Simulation summary

compound	symmetry	case	functional	B_0 [GPa]	expt.
WNb2MoAs4	Pmm2	-	PET-OMAD-S (machine-learned potential)	174	-
Ta5Bi	Cmmm	-	PET-MAD-S 1.6 (machine-learned potential)	162	-
YScTl2Se4	P2/m	-	PET-OMAD-S (machine-learned potential)	45	-
Cs2LuScSe4	R-3m	-	r²SCAN	41	-
Hf2TaMoS8	P3m1	-	r2SCAN+rVV10	43	-
Nb4ZrC3	P6_3/mmc	-	MACE-MPA-0 (machine-learned potential)	222	-
Hf2CAs	P6_3/mmc	-	r²SCAN	181	-
Na2ScPSe2S2	P2/m	-	PET-MAD-S 1.6 (machine-learned potential)	50	-
BaSi4O9	C2	-	MACE-MPA-0 (machine-learned potential)	142	-
AgGaCl4	P-1	-	SevenNet-0+D3(BJ) (machine-learned potential)	11	-
ZnVO3	R-3	-	PET-OMat-S (machine-learned potential)	160	-
SrPb5Te6	C2/m	-	PET-OMat-S (machine-learned potential)	38	-
AsI2	P-1	-	rev-vdW-DF2	11	-
MnFe2Si3	Cmmm	on the lattice of MnFe2Ge3	PET-OMat-S (machine-learned potential)	112	-
Zn3PbTe4	P-43m	on the lattice of Cd3PbTe4	PBEsol	19	-
Sr2IrO4	P2/m	-	SevenNet-0 (machine-learned potential)	75	Sr2IrO4 (I41/acd): bulk modulus = 162 GPa (20 K, synchrotron powder XRD in a diamond anvil cell with helium)